According to PBE, monoclinic Sb2AsPF in C2/m, monoclinic has a mean P–neighbor distance (3 nearest neighbors) of 2.626 Å.
According to HSE06@PBE, a 2D sheet of trigonal HfO2 in P-3m1, trigonal (1-layer-thick film) has an IP of 9.14 eV.
According to MACE-MPA-0 (machine-learned potential), Ga substituting for Al (site 3 of 5) in WMoAl10 in P312 (1 in 30) has a substitutional energy of 0.23 eV.
At the PBE level, a P atom occupying a Si lattice site (site 1 of 2) in trigonal TiSi2TaC4 in P3m1, trigonal (12.5% P doping) shows a density of states within about 0.4 eV of the Fermi energy of 0.299 states/eV per atom.
At the PBE0@PBE level, a 2D sheet of 2H-GaS (1-layer-thick film) shows an E_vac − E_CBM of 3.16 eV.
At the PET-MAD-S 1.6+D3(BJ) (machine-learned potential) level, neutral Se on the Mo site (next to 6 S) in hexagonal MoSSe in P-6m2, hexagonal (24-atom supercell, referenced to the pure elements) shows an E_form of 5.88 eV.
At the LDA level, rhombohedral ordered FeTe1.75S0.25 in R3, rhombohedral (remark: doubtful: it includes the strain energy of another functional's geometry) shows a formation energy per atom of -0.14 eV/atom.
According to PBEsol, ZrTiO4 in Pc has a formation energy per atom of -3.31 eV/atom. When ZrTiO4 (alloy, Pbcn) is measured, the formation enthalpy is -2024 kJ/mol (298 K, oxide-melt solution calorimetry).
According to PBEsol, a (1 0 0) slab of orthorhombic CoFe in Cmmm, orthorhombic (film thickness 8.3 Å) has a density of states within about 0.2 eV of the Fermi energy of 1.035 states/eV per atom, a spin polarisation near the Fermi level of -70.39 % and a maximum local spin moment of 2.860 Bohr magnetons.
At the PBE level, a Zn atom occupying a Ga lattice site in GaP (1/16 substitution) shows an a of 5.501 Å, a mean distance between the dopant and its 4 nearest neighbours of 2.370 Å and a volumetric strain based on volume per atom of -0.233 %.
At the PBE+D3 level, a (0001) slab of rhombohedral InGaO3 in R-3, rhombohedral (film thickness 18.8 Å) shows a calculated E_g^dir of 1.752 eV. Experimentally, bulk InGaO3 (β-Ga2O3 type, C2/m) has a band gap of 3.3 eV (approximate).
According to r²SCAN+rVV10, a Se atom occupying a Sb lattice site (next to 1 Si) in monoclinic Sr3Si2Sb4 in C2/c, monoclinic (1/16 substitution) (remark: doubtful: it includes the strain energy of another functional's geometry) has a substitutional energy of -1.11 eV.